| crystal | space group | method | remark | result | measured |
|---|---|---|---|---|---|
| EuB6 | Pm-3m | DFT (PBE) | - | V/N 10.2 A^3/atom | volume 10.51 Å³/atom (diffraction) |
| scheelite-type BaMoO4 | I41/a | revTPSS | without LO-TO splitting | highest Γ-point phonon frequency 881 cm^-1 | highest zone-centre phonon 892 cm⁻¹ (spontaneous Raman) |
| hcp Hf | P6$_{3}$/mmc, no. 194 | HSE06+D3 | - | θ$_{Debye}$ 280 K | Debye temperature 252 K (99.96% purity) |
| hexagonal MnPtGa | P63/mmc | revPBE+D3 | - | m$_{spin}$(Mn) 3.47 μ_B | - |
| CuSO$_{4}$·5H$_{2}$O | P$\bar{1}$, no. 2 | r2SCAN0 | - | lattice parameter a 5.942 Å; unit-cell parameter b 6.042 Å; lattice constant c 10.635 Å; unit-cell parameter α 77.19 degrees; ∠(a, c) 82.38 degrees; unit-cell parameter γ 72.44 degrees | a = 5.968, b = 6.096, c = 10.637 Å (single crystal, 100 K, single-crystal X-ray diffraction, on the paper's own axes) |
| K3YF6 | P21/c | DFT (PBEsol) | - | formation energy per atom -3.33 eV/atom | - |
| NiPS3 | C2/m | HSE06 hybrid DFT | in its own antiferromagnetic order | magnetic moment per atom 0.00 μ_B/atom | - |
| rock-salt CaSe | - | SCAN | - | V/N 26.0 A^3/atom | - |
| Cs$_{2}$AgBiCl$_{6}$ double perovskite | Fm$\bar{3}$m, no. 225 | optB86b-vdW | - | formation energy per atom -1.55 eV/atom | - |
| Nb$_{4}$AlC$_{3}$ MAX phase | - | r2SCANh | - | bulk elastic modulus 233 GPa | - |
| chalcopyrite CuInTe$_{2}$ | - | LAK | - | longitudinal elastic wave velocity 3.58 km s⁻¹; transverse speed of sound 1.95 km s⁻¹; θ$_{Debye}$ 201 K | longitudinal speed of sound 3.516 km/s (polycrystal, 295 K, ultrasonic pulse-echo), transverse speed of sound 1.85 km/s (at room temperature, by ultrasonic pulse-echo, on a polycrystal), Debye temperature 195 K (chalcopyrite, calorimetric, 0 K value, low-temperature specific heat) |
| B3 AlP | - | r2SCAN+D3 | - | longitudinal elastic wave velocity 8.26 km s⁻¹; transverse speed of sound 4.67 km s⁻¹; θ$_{Debye}$ 562 K | Debye temperature 687 K (300 K) |
| α-Rh$_{2}$O$_{3}$ | - | DFT (PBE) | - | formation energy per atom -0.67 eV/atom | Rh2O3 (phase not stated): formation enthalpy -0.7939 eV/atom (298 K) |
| orthorhombic FeSe$_{2}$ | - | PBE+D3 | - | longitudinal elastic wave velocity 6.01 km s⁻¹; transverse speed of sound 3.70 km s⁻¹; θ$_{Debye}$ 478 K | Debye temperature 366 K (calorimetric, low-temperature limit) |
| InI | Cmcm | DFT-LDA | - | theoretical E$_{gap}$ 0.72 eV | - |
| K2NiF4-type Sr$_{2}$RuO$_{4}$ | - | PBE0 | - | G$_{iso}$ 78.1 GPa; polycrystalline Young's modulus E 199 GPa; Poisson's ratio of a randomly oriented polycrystal 0.273; elastic modulus C$_{11}$ 308 GPa; elastic modulus C$_{12}$ 76.4 GPa; elastic modulus C$_{13}$ 72.4 GPa | shear modulus 66.8 GPa (a Voigt average, at room temperature, from the elastic constants, on a single crystal), C11 232 GPa (single crystal, 300 K, resonant ultrasound spectroscopy), C12 128 GPa (single crystal, 4 K, pulse-echo ultrasound), C13 85 GPa (tetragonal layered perovskite, single crystal, 4 K, resonant ultrasound spectroscopy) |